RuIr [C2/m], (100) surface, 8.8 Å film | DFT (PBEsol) | work function φ: 5.46 eV
body-centered cubic tantalum, (001) face, 21.3 Å slab | AM05 | work function φ: 3.75 eV [measured: work function 4.15 eV (single crystal, (001) face)]
CoMnS2 [#166], (11-20) face, 3.4 Å slab | DFT (PBEsol) (remark: doubtful) | work function φ: 4.68 eV
1T-TaS2 [P-3m1], sheet, 4 layers | r2SCAN meta-GGA | work function φ: 5.18 eV [measured: TaS2 (P-3m1): work function 5.2 eV]
GaCo2As, (001) thin film, film thickness ~9 Å, plane indexed on the ordered lattice | DFT (PBE) (remark: doubtful) | work function φ: 4.50 eV
titanium monoboride (TiB) [#62], (001) face, 9.0 Å slab | DFT (PBE) | work function φ: 3.67 eV
FeSe, sheet | r2SCAN meta-GGA (remark: doubtful) | work function φ: 4.45 eV
AlYLiSi2 [#44], (100) face, 6.0 Å slab | DFT (PBEsol) | work function φ: 3.88 eV
ZnPd [#166], (11-20) face, 7.1 Å slab | DFT-LDA | work function φ: 4.73 eV
NbTiO4 [#65], (100) face, 9.9 Å slab | r2SCAN meta-GGA | work function φ: 4.79 eV
rutile vanadium dioxide, (100) face, 11.3 Å slab | DFT-LDA (remark: doubtful) | work function φ: 6.08 eV [measured: VO2 (P21/c): work function 4.81 eV]
WTa2 [#69], (100) face, 4.8 Å slab | DFT (PBEsol) | work function φ: 3.71 eV
Ga2Li3 [#166], (0001) face, 18.4 Å slab | DFT (PBE) | work function φ: 4.25 eV
VCrMo2N4 [P-3m1], (11-20) surface, 4.2 Å film | revPBE (remark: doubtful) | work function φ: 3.61 eV
dinickel boride (Ni2B) [#140], (101) face, 4.9 Å slab | PBE+rVV10L | work function φ: 5.02 eV
loellingite iron diarsenide, (100) face, 13.1 Å slab | rev-vdW-DF2 (remark: doubtful) | work function φ: 4.88 eV
SnIn [#12], (100) face, 10.8 Å slab | DFT (PBEsol) | work function φ: 3.95 eV
Co, (110) film, about 9 Å thick | DFT (PBE) | work function φ: 4.47 eV
dicalcium nitride (Ca2N) [#166], (11-20) face, 5.3 Å slab | DFT (PBE) | work function φ: 1.30 eV [measured: Ca2N (R-3m): work function 3.5 eV (photoemission)]
tungsten (W), (111) thin film, ~7 Å thick, outermost W replaced by Ag | DFT (PBEsol) | work function φ: 4.31 eV
MoHfC [#156], (11-20) face, 4.7 Å slab | DFT (PBEsol) | work function φ: 3.49 eV
TiPBr [#59], 2D sheet, 1-layer | optB88-vdW | work function φ: 5.71 eV
hcp yttrium, (10-10) face, 18.7 Å slab | DFT-LDA | work function φ: 3.41 eV [measured: Y (P63/mmc): work function 3.1 eV (photoelectric measurement)]
marcasite-type ruthenium diantimonide, (010) face, 6.7 Å slab | LAK | work function φ: 4.76 eV
PtTiSi [#62], (010) face, 9.4 Å slab | DFT (PBEsol) | work function φ: 4.75 eV
CuZn [R-3m], (10-10) surface, 5.3 Å film | WC | work function φ: 4.19 eV
Pt2GeSi [#11], (010) face, 5.5 Å slab | rSCAN | work function φ: 4.91 eV
Sn2CuAu [#58], (001) face, 8.7 Å slab | DFT (PBE) | work function φ: 4.41 eV
Co2NiSi6 [I4/mmm], (100) surface, 3.8 Å film | DFT (PBEsol) | work function φ: 4.75 eV
RuCo [#63], (001) face, 11.7 Å slab | DFT-LDA | work function φ: 5.18 eV
orthorhombic PtSi [Pnma], (001) surface, 12.0 Å film | WC | work function φ: 4.70 eV [measured: PtSi (Pnma): work function 5.4 eV (300 K)]
NaCl-type yttrium bismuthide, (001) face, 19.0 Å slab | DFT (PBE) | work function φ: 4.05 eV